WMo3S4Te4 (Pm), +1% biaxial strain in the (001) plane; r2SCAN+D3(BJ); lattice constant a: 6.088 Å; lattice constant b: 3.363 Å; lattice constant c: 12.87 Å; density: 7.027 g/cm³; mean distance to the nearest neighbour: 2.530 Å; shortest distance from W to its first shell of neighbours: 2.386 Å
In2BAs3 (P3m1), ε_[0001] = -0.5%, uniaxial; DFT (PBEsol); lattice constant a: 4.001 Å; lattice constant c: 9.987 Å; density: 5.580 g/cm³; mean distance to the nearest neighbour: 2.354 Å; shortest distance from In to its first shell of neighbours: 2.550 Å; longest distance from In to its first shell of neighbours: 2.612 Å
HfLi8O6 (R-3); DFT (PBE); lattice constant a: 5.492 Å; lattice constant c: 15.48 Å; density: 4.065 g/cm³; mean distance to the nearest neighbour: 1.942 Å; shortest distance from O to its first shell of neighbours: 1.895 Å; longest distance from O to its first shell of neighbours: 2.139 Å
Si5Ge3 (P-43m), +2.4% biaxial strain in the (111) plane, other dimensions held; PBE0@PBE (remark: doubtful: the k-points may have missed a band edge, or a crossing of bands); calculated band gap: 1.6 eV
ZnGdPO (R-3m); DFT (r2SCAN); largest spin moment on one atom: 6.750 μB
Sc4GeAlC2 (P-6m2); DFT-LDA; density of states within about 0.2 eV of the Fermi level: 0.468 states/eV per atom
TiHfSrBaO6 (F-43m); DFT (PBEsol); volume: 13 Å³/atom
Ti2LaKO6 (Pmm2); DFT (PBE); formation energy: -3.1 eV/atom
defect chalcopyrite cadmium gallium selenide (I-4), (001) plane strained biaxially by +3%; PET-OMAD-S (machine-learned potential); volume: 26 Å³/atom; vs observed: unstrained CdGa2Se4 (I-4): volume = 25.28 Å³/atom (diffraction)
Ni3PtCo3Fe (P4mm), +2% uniaxial deformation along [001], cell otherwise fixed; EAM (force field); energy relative to the unstrained cell: 2.756 meV/atom; uniaxial stress, positive in tension: 3.843 GPa
TiMoHf2O8 (P-42m); DFT (PBE); largest spin moment on one atom: 1.537 μB
rock-salt CrN (Fm-3m); DFT (PBE) (remark: not the ground state); volume: 9 Å³/atom; vs observed: volume = 8.92 Å³/atom (diffraction)
ZnAgLa (P-6m2), ε_[11-20] = +2%, uniaxial; DFT (PBE); lattice constant c: 3.643 Å; density: 7.198 g/cm³; mean distance to the nearest neighbour: 2.910 Å; shortest distance from La to its first shell of neighbours: 3.273 Å; longest distance from La to its first shell of neighbours: 3.643 Å; mean transverse strain: -0.818 %
Li2PBiO6 (R3); DFT (PBEsol); mean electron effective mass: 0.55 m_e
WZrS4, sheet, on the lattice of WMoS4; MS2; density of states within about 0.2 eV of the Fermi level: 0.441 states/eV per atom
ReW2NbS8 (Pmm2); DFT-LDA; density of states within about 0.4 eV of the Fermi level: 0.355 states/eV per atom
SiPb (I-4m2); SevenNet-l3i5 (machine-learned potential); volume: 26 Å³/atom
Ni2IrSi6 (P-3m1); SevenNet-0 (machine-learned potential) (remark: without LO-TO splitting); highest zone-center phonon frequency: 353 cm-1
MoWSe4 (Pmma); PBE+D3(BJ); volume: 20 Å³/atom
NbZrC2 (P4/mmm), lattice parameters set to TiNbC2 values; DFT (r2SCAN); calculated band gap: 0.0 eV
WNbS4 (P-3m1); DFT-LDA (remark: doubtful); density of states within about 0.4 eV of the Fermi level: 0.351 states/eV per atom
MoWB (P3m1), lattice parameters set to WMoC values; DFT (PBEsol); density of states within about 0.2 eV of the Fermi level: 0.384 states/eV per atom; mean Fermi velocity: 5.964 10⁵ m/s
RuCoGeSi (Pmn2_1); DFT-LDA; density: 8.436 g/cm³; mean distance to the nearest neighbour: 2.341 Å; lattice constant a: 2.968 Å; lattice constant b: 5.600 Å; lattice constant c: 6.175 Å; mean distance from the Ru site to its 10 nearest neighbours: 2.592 Å
aluminum tantalate (AlTaO4) (Cmmm); DFT (PBEsol); hole mass (harmonic mean over directions): 1.643 m_e
yttrium nickelate (YNiO3) (R-3c); DFT (r2SCAN); density of states within about 0.2 eV of the Fermi level: 0.360 states/eV per atom
GaGeSbTe4 (I-4m2), lattice parameters set to ScGeSbTe4 values; DFT (PBE); density of states within about 0.2 eV of the Fermi level: 0.617 states/eV per atom
ZrSi2O6 (C222); HSEsol; calculated band gap: 6.7 eV
Ni2Bi2SrO7 (C2); PBE+U; largest spin moment on one atom: 2.040 μB
ReSTe (R3m); PBE+D3(BJ) (remark: without LO-TO splitting); highest zone-center phonon frequency: 377 cm-1
VNbO5 (Pnma); PBE+U; calculated gap between filled and empty bands at the mesh's k-points, which can be wider than the band gap (0 if under 0.1 eV): 1.92 eV
Li2CdSnSi2 (R3m); DFT (PBEsol); density of states within about 0.2 eV of the Fermi level: 0.172 states/eV per atom
AlTi2La3O9 (P4/mmm), (100) plane strained biaxially by -1%; DFT (PBEsol); calculated band gap: 0.0 eV